Calculated properties

## Hf2TiS3 in P-62c
DFT-HSE06 results
bulk elastic modulus: 158 GPa

## ScInY2N4 in C2/m
PET-OMat-S+D3(BJ) (machine-learned potential) results
bulk elastic modulus: 168 GPa

## Ba2Ag2IBr5 in Cm
PET-OMat-S (machine-learned potential) results
bulk elastic modulus: 20 GPa

## bismuth phosphate (BiPO₄) in No. 88
DFT-PBEsol results
bulk elastic modulus: 150 GPa
measured: BiPO4 (monazite-type monoclinic (phase II), P21/c): bulk modulus 101 GPa (300 K, high-pressure powder XRD)

## RbLiCd3O4 in Cm
DFT-PBEsol results
bulk elastic modulus: 74 GPa

## CsClF₂ in No. 12
DFT-r2SCAN results
bulk elastic modulus: 10 GPa

## TaVW₂ in No. 44
MACE-MPA-0 (machine-learned potential) results
bulk elastic modulus: 289 GPa

## K₂ZnO₂ in No. 139
SevenNet-0 (machine-learned potential) results
bulk elastic modulus: 28 GPa

## LaPdGeN in No. 129
DFT-PBEsol results
bulk elastic modulus: 132 GPa

## RuCo2GeSi2 in P4mm
DFT-HSE06 results
bulk elastic modulus: 218 GPa

## K2FeGeTe4 in I-42m
SevenNet-l3i5+D3(BJ) (machine-learned potential) results
bulk elastic modulus: 21 GPa

## Ti₂Zr₂GeSi in No. 99
DFT-PBEsol results
bulk elastic modulus: 122 GPa

## RhNiAl₂ in No. 65
DFT-r2SCAN results
bulk elastic modulus: 193 GPa

## Pb₂WO₅ in No. 15
DFT-r2SCAN results
bulk elastic modulus: 80 GPa

## ScCu2GaO4 in P-3m1
PET-OMat-S (machine-learned potential) results
bulk elastic modulus: 139 GPa

## BiSbSSe₂ in No. 12
SevenNet-0+D3(BJ) (machine-learned potential) results
bulk elastic modulus: 40 GPa

## In₃GaSe₂S₂ in No. 8
HSE06+D3(BJ) results
bulk elastic modulus: 39 GPa

## Na₂YBiTeSe₃ in No. 6
DFT-PBEsol results
bulk elastic modulus: 36 GPa

## Hg₃AsClI₂ in No. 6
PBEsol+SOC results
bulk elastic modulus: 13 GPa

## CaMgLa2 in Fm-3m
BLYP results
bulk elastic modulus: 28 GPa

## Ti₂Ta₃VC₄ in No. 5
DFT-PBEsol results
remark: doubtful: it relaxed to a cell whose proportions differ from the given one's by over 8%
bulk elastic modulus: 223 GPa

## NbW2Mo in Fm-3m
rev-vdW-DF2 results
bulk elastic modulus: 274 GPa

## TaNb₂TiN₄ in No. 156
PET-MAD-S 1.6 (machine-learned potential) results
bulk elastic modulus: 256 GPa

## HfTi3Si2C6 in P3m1
PET-OMat-S (machine-learned potential) results
bulk elastic modulus: 164 GPa